First-principles data

Calculations on the (100) surface of FeB-type TiSi (space group Pnma) (12.9 Å film) with PBE yield a calculated Eg of 0.00 eV. As measured, bulk TiSi (Pnma) has a band gap of 0 eV (metallic, no gap).

With PBEsol, we obtain for the (11-20) surface of Si2CGe (space group P3m1) (8.6 Å film) a calculated Eg of 0.00 eV.

With HSE06, we obtain for AlGaS3 (space group R3c) a calculated Eg of 2.62 eV.

With PBEsol, we obtain for Fe2CaP2 (space group I4/mmm, tetragonal) a calculated Eg of 0.00 eV.

Calculations on the (110) surface plane of zincblende GaP (3.9 Å film) with r²SCAN+rVV10 yield a calculated Eg of 2.12 eV. Measurements on bulk GaP (sphalerite, F-43m) find a band gap of 2.24 eV (298 K).

Calculations on an isolated sheet of BiScSb2Se2Te4 with vdW-DF-cx yield a calculated Eg of 0.87 eV.

Calculations on a sheet of 3R-MoS2 (space group R3m) (3 layers) with PBE+D3(BJ) yield a calculated Eg of 0.97 eV.

With PBEsol, we obtain for the (0001) surface plane of SnMn3 (space group P63/mmc, hexagonal) (4.2 Å film) a calculated Eg of 0.00 eV.

With PBEsol, we obtain for the (111) surface plane of Ag3Ni (space group Pm-3m, cubic) (11.3 Å film) a calculated Eg of 0.00 eV.

With PBE, we obtain for an isolated sheet of NbSTe (space group R3m, rhombohedral) (1 layer) a calculated Eg of 0.00 eV.

With vdW-DF-cx, we obtain for the (010) surface plane of monoclinic ZrO2 (5.2 Å film) a calculated Eg of 2.39 eV. Measurements on bulk ZrO2 (P21/c) find a band gap of 5.3 eV.

With r2SCAN, we obtain for the (001) surface plane of CsSeO4 (space group I41/amd, tetragonal) (14.6 Å film) a calculated Eg of 0.00 eV.

With HSE06, we obtain for an isolated sheet of BiSb3Te3Se3 a calculated Eg of 0.62 eV.

With PBEsol, we obtain for the (110) surface plane of MoW2Si6 (space group Fmmm, orthorhombic) (7.8 Å film) a calculated Eg of 0.00 eV.

With revPBE+D3(BJ), we obtain for the (0001) surface plane of BiRb3 (space group P63/mmc, hexagonal) (5.8 Å film) a calculated Eg of 0.20 eV.

Calculations on KO3Br (space group R3m, rhombohedral) with GW (G0W0 from PBE) yield a calculated Eg of 6.32 eV.

Calculations on 1T-HfS2 (space group P-3m1, trigonal) with r2SCAN yield a calculated Eg of 1.16 eV. Experiment gives HfS2 (P-3m1) a band gap of 1.96 eV (1T octahedral layered).

With HSEsol, we obtain for MgSnGe4O6 (space group Pmm2) a calculated Eg of 0.96 eV.

With PBE, we obtain for the (100) surface of Ti2IrNiGe2 (space group Pmn21) (7.7 Å film) a calculated Eg of 0.00 eV.

Calculations on Zn4TeSSe2 (space group Cm, monoclinic) with r2SCAN yield a calculated Eg of 1.34 eV.

Calculations on γ-InSe (space group R3m, rhombohedral) with HSE06 yield a calculated Eg of 1.03 eV. As measured, InSe (R3m) has a band gap of 1.32 eV (rhombohedral, indirect).

With LDA, we obtain for rocksalt LaSe (space group Fm-3m, cubic) a calculated Eg of 0.00 eV. Measurements on it find a band gap of 0 eV (NaCl type, a metal, no gap).

Calculations on TiO2 (space group P6222) with HSE06 yield a calculated Eg of 5.06 eV. Measurements on TiO2 (tetragonal) find a band gap of 3.1 eV.

With HSE06+D3(BJ), we obtain for the (110) surface plane of chalcopyrite CdGeAs2 (4.2 Å film) a calculated Eg of 1.55 eV. Measurements on bulk CdGeAs2 (I-42d) find a band gap of 0.53 eV.

With r2SCAN, we obtain for an isolated sheet of 2H-MoTe2 (2 layers) a calculated Eg of 1.12 eV. As measured, MoTe2 (P63/mmc) has an optical gap of 1.1 eV (monolayer, direct).

Calculations on the (11-20) surface plane of Al2NP (space group P3m1, trigonal) (5.2 Å film) with HSE06 yield a calculated Eg of 2.30 eV.

With PBE0@PBE, we obtain for an isolated sheet of ordered SnSe0.5S1.5 (space group P-3m1, trigonal) (2 layers) a calculated Eg of 2.59 eV.

With WC, we obtain for ordered In0.6Ga0.4As (space group Cm, monoclinic) a calculated Eg of 0.00 eV.

With LDA, we obtain for the (110) surface plane of chalcopyrite GaCuSe2 (7.8 Å film) a calculated Eg of 1.10 eV. Experiment gives bulk GaCuSe2 (chalcopyrite, I-42d) a band gap of 1.68 eV (300 K).

With r²SCAN+D3(BJ), we obtain for Ga3In2AlN6 (space group C2/m, monoclinic) a calculated Eg of 1.47 eV.

Calculations on the (101) surface of Ca4SiGe (space group P4/mmm) (8.2 Å film) with PBE0@PBE yield a calculated Eg of 1.92 eV.

With HSE06@PBE, we obtain for CdGeI4 (space group Pm, monoclinic) a calculated Eg of 2.58 eV.